DFT results

| crystal | space group | system | theory | remark | result | experimental value |
|---|---|---|---|---|---|---|
| ZrNi2Si2 | I4/mmm, no. 139 | +1% biaxial strain in the (100) plane | DFT (PBEsol) | - | volume 13.5 Å3/atom | unstrained ZrNi2Si2 (I4/mmm): volume 13.61 Å³/atom (diffraction) |
| Cu2ZnSnS3Se | Cc, no. 9 | +3% biaxial strain in the (001) plane | SG4 | - | calculated electronic band gap 0.00 eV | - |
| Sr2CuSb | Fm-3m, no. 225 | - | r2SCAN meta-GGA | - | calculated electronic band gap 0.43 eV | - |
| TaVGe | Imma, no. 74 | -2.4% uniaxial strain along [100] | r2SCAN meta-GGA | - | N(E) within ~0.2 eV of E_F 0.654 states/eV per atom; strain energy per atom 6.989 meV per atom; uniaxial stress (+ tensile, − compressive) -6.085 GPa | - |
| Zn2Sb2O7 | C2/m, no. 12 | +1.2% uniaxial strain along [001] | HSE06 hybrid DFT | - | effective mass of electrons 0.31 mₑ | - |
| Y2Al3Si2 | C2/m, no. 12 | - | HSE06 hybrid DFT | - | N(E) within ~0.2 eV of E_F 0.257 states/eV per atom; Hill shear modulus 73.53 GPa; Hill Young's modulus E_H 173.9 GPa; Poisson's ratio (Voigt–Reuss–Hill average) 0.183; longitudinal sound velocity v_l (polycrystalline) 6.940 km s⁻¹; v_t (polycrystal) 4.324 km s⁻¹ | - |
| tetragonal Zr2Cu | - | - | vdW-DF2 | - | volume 20.4 Å3/atom | volume 19.33 Å³/atom (diffraction) |
| TiBiO3 | R-3c, no. 167 | - | PBEsol+DMFT | - | largest paramagnetic-state d-shell local moment at long times 0.303 Bohr magnetons; maximum short-time (τ = 0) d-shell moment 1.280 Bohr magnetons; mass enhancement factor 1.624 | - |
| AuNi2Sn2 | Pmma, no. 51 | - | r2SCAN meta-GGA | - | volume 16.6 Å3/atom | - |
| Zr2Cr2CN3 | Imm2, no. 44 | spins alternating (001) planes | r2SCAN meta-GGA | - | N(E) within ~0.4 eV of E_F 0.369 states/eV per atom; max. atomic spin moment m_s 1.591 Bohr magnetons | - |
| CH3N3O2S | P-1, no. 2 | +3% uniaxial strain along [001], other dimensions held | DD-r2SCANH | - | calculated E_g^dir 8.434 eV | - |
| Rh5Co | P-3m1, no. 164 | +1% biaxial strain in the (0001) plane | DFT (PBEsol) | - | N(E) within ~0.2 eV of E_F 1.313 states/eV per atom; spin polarisation in the vicinity of the Fermi level -7.56 %; max. atomic spin moment m_s 1.698 Bohr magnetons; MAE (positive for easy axis) 0.023 meV per atom; magnetocrystalline anisotropy energy density (positive for an easy axis) 0.273 MJ/m³; atomic orbital magnetic moment (most magnetic element) 0.102 Bohr magnetons | - |
| Zr3Zn4Si2 | P-62m, no. 189 | - | PET-OMAD-S (machine-learned potential) | - | elastic constant C44 100.7 GPa; Poisson's ratio (Voigt–Reuss–Hill average) 0.326; longitudinal sound velocity v_l (polycrystalline) 5.187 km s⁻¹; v_t (polycrystal) 2.634 km s⁻¹; θ_D from the mean sound velocity 348.0 K | - |
| Mg2CdZnS4 | P3m1, no. 156 | P3m1 order with 40% unlike pairs | HSE06 hybrid DFT | - | calculated electronic band gap 3.08 eV | - |
| LiTiRhSn | F-43m, no. 216 | - | HSE06 hybrid DFT | - | ΔH_f -0.82 eV atom⁻¹ | - |
| SiGe7 | P-4m2 | -3% uniaxial strain along [001] | r2SCAN meta-GGA | - | volume 22.1 Å3/atom | - |
| BiOF | R-3m | - | HSE06+BSE | - | ground-state direct-exciton binding energy 0.415 eV; refractive index at λ = 589 nm from the Bethe–Salpeter equation 2.296 | BiOF (zavaritskite, P4/nmm): refractive index 2.213 (at 589 nm) |
| Hf2Zr2S7Se | P3m1, no. 156 | +1% uniaxial strain along [0001] | HSE06+D3 | - | calculated E_g^dir 1.849 eV; hole eff. mass (directional harmonic avg.) 0.325 mₑ; strain energy per atom 0.060 meV per atom; uniaxial stress (+ tensile, − compressive) 0.213 GPa | - |
| B19 NbPt | - | - | vdW-DF-cx | doubtful: it includes the strain energy of another functional's geometry | ΔH_f -0.66 eV atom⁻¹ | - |
| D03 Cu3Al | - | +1.5% biaxial strain in the (110) plane | DFT (PBEsol) | - | volume 12.3 Å3/atom | - |
| ZrB12 | Fm-3m, no. 225 | +2.4% biaxial strain in the (111) plane | HSE06 hybrid DFT | without LO-TO splitting | highest-frequency Γ mode without LO–TO splitting 1080 cm⁻¹ | unstrained ZrB12 (Fm-3m): highest zone-centre phonon 1090 cm⁻¹ (single crystal, polarised Raman scattering) |
| Sr3Al3Si2VO14 | P321, no. 150 | - | DFT (PBEsol) | - | ΔH_f -3.03 eV atom⁻¹ | - |
| MnNi5 | P-62m, no. 189 | -1.5% biaxial strain in the (0001) plane | DFT (PBEsol) | - | magnetic moment 0.91 μB per atom | - |
| K2CuC2O6 | Fdd2, no. 43 | at 3 GPa | HSE06 hybrid DFT | - | max. atomic spin moment m_s 0.749 Bohr magnetons | - |